Simulation summary

When FeGaGe (space group F-43m, No. 216) is calculated with HISS, the volume per atom is 15 Å³ per atom. When CdSiPAs (space group I212121) is calculated with mBEEF, the volume per atom is 23 Å³ per atom. We ran r2SCAN+SOC on Ag5Sn (space group R32, No. 155) and found that its volume per atom is 18 Å³ per atom. We ran LAK on LuInP2O8 (space group I-4m2, No. 119) and found that its volume per atom is 11 Å³ per atom. We ran HSE06 on Lu2InSn3O6 (space group C2/m, No. 12) (-1% isotropic strain within the (010) plane) and found that its volume per atom is 16 Å³ per atom. When TiRhGa (space group P63/mmc, No. 194) is calculated with PBEsol, the volume per atom is 14 Å³ per atom. We ran HISS+SOC on W4Si3Ge5 (space group Imm2, No. 44) (under 10 GPa) and found that its volume per atom is 14 Å³ per atom. We ran MACE-MPA-0 (machine-learned potential) on VCo3Ga4 (space group P4/mmm, No. 123) and found that its volume per atom is 13 Å³ per atom. When hexagonal NbB2 (-1.6% isotropic strain within the (10-10) plane) is calculated with rev-vdW-DF2, the volume per atom is 9 Å³ per atom. When Cs4Li4Te3S (space group I4mm, No. 107) is calculated with PBEsol, the volume per atom is 32 Å³ per atom. We ran SevenNet-l3i5 (machine-learned potential) on Hf4TeS (space group Amm2, No. 38) and found that its volume per atom is 21 Å³ per atom. When TaWN (space group P4/nmm, No. 129) is calculated with TPSS, the volume per atom is 12 Å³ per atom. We ran PBEsol on TiInSn (space group Cmcm, No. 63) and found that its volume per atom is 20 Å³ per atom. We ran r2SCAN on Cu2TlAlS4 (space group I-4, No. 82) and found that its volume per atom is 20 Å³ per atom. When FePt (space group P4/nmm) is calculated with LDA, the volume per atom is 13 Å³ per atom. In the lab, FePt (P4/mmm) shows a volume of 13.80 Å³/atom (diffraction). We ran PBEsol on Mo3B4 (space group Immm) and found that its volume per atom is 9 Å³ per atom. We ran HSE06+D3 on HfSnS4 (space group P3m1, No. 156) (+3% uniaxial strain parallel to [1-100]) and found that its volume per atom is 24 Å³ per atom. We ran rigid-ion Morse (force field) on SnSiO4 (space group I-4) (at 2.5 GPa) and found that its volume per atom is 19 Å³ per atom. We ran optB88-vdW on Tl3In2Cl2Br3 (space group Cm, No. 8) and found that its volume per atom is 36 Å³ per atom. When cassiterite (SnO2) is calculated with LDA, the volume per atom is 12 Å³ per atom. In experiments on it, the volume is 11.91 Å³/atom (diffraction). We ran r2SCAN-L on Sc2PS (space group C2/m, No. 12) and found that its volume per atom is 18 Å³ per atom. We ran PET-OMAD-S (machine-learned potential) on SnGeSSe (space group R3m, No. 160) (+3% isotropic strain within the (0001) plane) and found that its volume per atom is 23 Å³ per atom. When dry ice (CO2) (under 4 GPa) is calculated with rVV10, the volume per atom is 12 Å³ per atom. As measured, CO2 (Pa-3) at ambient pressure has a volume of 14.82 Å³/atom (150 K, diffraction). We ran PBEsol on HgAs4Sb4S (space group R3m, No. 160) and found that its volume per atom is 30 Å³ per atom. We ran HSE06 on GaAlB2As2P2 (space group Pm, No. 6) and found that its volume per atom is 17 Å³ per atom. When SrYAgSe3 (space group Cmcm, No. 63) is calculated with PBEsol, the volume per atom is 25 Å³ per atom. We ran HSE06 on MnCuN (space group P4/nmm, No. 129) (under 12 GPa) (remark: doubtful: it relaxed to a cell whose proportions differ from the given one's by over 8%) and found that its volume per atom is 10 Å³ per atom. When V2Al (space group Cmcm, No. 63) (+3% isotropic strain within the (010) plane) is calculated with PBEsol, the volume per atom is 14 Å³ per atom. We ran rSCAN on TaMoAs2 (space group Imm2, No. 44) and found that its volume per atom is 17 Å³ per atom. When H3SI (space group R3m, No. 160) is calculated with rev-vdW-DF2, the volume per atom is 18 Å³ per atom. When TiPtS2Se2 (space group P-3m1, No. 164) (under 6 GPa) is calculated with rev-vdW-DF2, the volume per atom is 18 Å³ per atom. When PbCdSn2Se4 (space group P2/m, No. 10) (+0.8% isotropic strain within the (001) plane) is calculated with PBEsol, the volume per atom is 26 Å³ per atom.